DFT results

| Crystal | Symmetry | Case | measured | Functional | Result |
|---|---|---|---|---|---|
| Mg3SbBi | P3m1 | neutral O in an interstitial position (O_i), under -0.8% of biaxial strain in the (0001) plane, 45-atom cell, from the pure elements | - | GGA-PBEsol | defect formation energy -3.2 eV |
| ordered Hf0.5Ti0.5Si2 | Amm2 | - | - | PET-MAD-S 1.6 (machine-learned potential) | volume per atom 15 Å3/atom |
| WMoS2Se2 | Pm | sheet, 2 layers | WMoS2Se2 (alloy, P63/mmc): optical gap 1.74 eV (nanostructure, UV-Vis absorbance) | vdW-DF | theoretical band gap 0.9 eV |
| ScVSn2 | Pmn21 | (100) surface, 4.2 Å film | - | r²SCAN | D(E) averaged from about 0.2 eV below to about 0.2 eV above EF 0.714 states/eV per atom; DOS spin polarization near EF 22.27 %; largest on-site spin moment 2.565 μB |